Calculated properties

Task: estimate the PBEsol+DMFT at 600 K, paramagnetic result for MnMo₂O₄ (Fd-3m, #227) (double counting: following, bands: pbesol, kelvin: 600).
Answer: PM-phase electronic gap within DMFT 0.8 eV, largest screened local moment along one axis from paramagnetic DMFT 4.82 Bohr magnetons and largest DMFT instantaneous on-site magnetic moment (z component) 4.84 Bohr magnetons

Task: estimate the DFT (r2SCAN) result for NiCoSe4 (P2/m).
Answer: G-modulus 50 GPa and Young's modulus (Y) 125 GPa

Q: What does DFT (r2SCAN) give for Al₂B₅ (C2/m, #12)?
A: The volumetric mass density is 2.88 g/cm^3, the E_hull (compound itself excluded from the hull) is 30 meV per atom, the cohesive energy Ec is 5.48 eV per atom and the D(EF) is 0.14 per eV per atom.

Task: estimate the r²SCAN+rVV10 result for Hf₂TeO₆ (P2₁/c, #14).
Answer: volumetric mass density 8.73 g/cm^3, E_hull (compound itself excluded from the hull) 27 meV per atom and cohesive energy Ec 6.59 eV per atom

Q: What does r²SCAN+rVV10 give for a (0001)-oriented surface of CsZr₃F₁₃ (P6₃mc, #186)?
A: The γ_surf is 0.21 J/m².

Task: estimate the DFT (r2SCAN) result for CrNb14N15 (P-62m).
Answer: magnetic moment 0.00 μ_B/atom

Q: What does r²SCAN+rVV10 give for Na₂AlIO₆ (Fm-3m, #225)?
A: The average volume per atom is 10.4 Å³ per atom.

Q: What does r²SCAN+U give for Cu₂As₂O₇ (copper diarsenate) (C2/m, #12)?
A: The average volume per atom is 12.3 Å³ per atom.
Measurements on Cu2As2O7 (C2/c) find a volume of 12.40 Å³/atom (293 K, diffraction).

Task: estimate the diffusion Monte Carlo on cohesion (with LDA's fixed nodes, against r²SCAN+rVV10) result for BaMg₂Sb₂ (P-3m1, #164).
Answer: cohesive energy correction ΔE_coh from diffusion quantum Monte Carlo -0.29 eV per atom

Task: estimate the r²SCAN+rVV10 result for NiBBi (P-1).
Answer: volumetric mass density 9.31 g/cm^3, E_hull (compound itself excluded from the hull) 92 meV per atom, cohesive energy Ec 4.67 eV per atom and D(EF) 0.38 per eV per atom

Q: What does DFT (r2SCAN) give for La2Fe3O7 (P21)?
A: The highest magnetic moment on any atom is 3.54 Bohr magnetons, the magnetisation μ0M is 0.00 T and the E(lowest non-FM order) − E(FM) is -133 meV per magnetic atom.

Task: estimate the DFT (r2SCAN) result for Ni7Fe2Si3O16 (R3m).
Answer: volumetric mass density 5.37 g/cm^3, E_hull (compound itself excluded from the hull) 13 meV per atom and cohesive energy Ec 5.47 eV per atom

Task: estimate the DFT (r2SCAN) result for SrMoSiO6 (P2/c).
Answer: average volume per atom 14.3 Å³ per atom

Q: What does r²SCAN+U give for NiSnO3 (R-3)?
A: The volumetric mass density is 6.71 g/cm^3 and the E_hull (compound itself excluded from the hull) is 52 meV per atom.

Q: What does r²SCAN+rVV10 give for Sn2Ge2Sb5 (P-3m1)?
A: The volumetric mass density is 6.77 g/cm^3, the E_hull (compound itself excluded from the hull) is 79 meV per atom, the cohesive energy Ec is 3.15 eV per atom and the D(EF) is 0.30 per eV per atom.

Q: What does DFT (r2SCAN) give for NbCo (Pnma, #62)?
A: The average volume per atom is 14.3 Å³ per atom.

Q: What does DFT (r2SCAN) give for Ti₂MoCrB₈ (R3m, #160)?
A: The highest magnetic moment on any atom is 0.96 Bohr magnetons, the magnetisation μ0M is 0.00 T, the absolute value of the spin polarization at EF is 0.00 % and the E(lowest non-FM order) − E(FM) is -31 meV per magnetic atom.

Task: estimate the DFT (r2SCAN) result for Fe2UO6 (P-31m).
Answer: G-modulus 75 GPa and Young's modulus (Y) 200 GPa

Q: What does DFT (r2SCAN) give for FeGa₂Al (P2₁/c, #14)?
A: The magnetic moment is 0.00 μ_B/atom.

Q: What does DFT (r2SCAN) give for TiFeZn₂ (F-43m, #216)?
A: The highest magnetic moment on any atom is 2.45 Bohr magnetons, the magnetisation μ0M is 0.29 T, the absolute value of the spin polarization at EF is 11 % and the E(lowest non-FM order) − E(FM) is 18 meV per magnetic atom.

Q: What does DFT (r2SCAN) give for Ti₂Al₄C₅ (R-3m, #166)?
A: The average volume per atom is 10.9 Å³ per atom.

Task: estimate the r²SCAN+U result for Cs₄Cu₅ZnHf₂F₂₄ (C2/m, #12) (remark: the magnetic order is undecided).
Answer: highest magnetic moment on any atom 0.80 Bohr magnetons, magnetisation μ0M 0.02 T and E(lowest non-FM order) − E(FM) -23 meV per magnetic atom

Q: What does DFT (r2SCAN) give for a (10-13)-oriented surface of MoRu₃ (P6₃/mmc, #194)?
A: The γ_surf is 2.85 J/m².

Q: What does r²SCAN+rVV10 give for Mo₂Te₃ (R-3, #148)?
A: The calculated bandgap is 0.00 eV.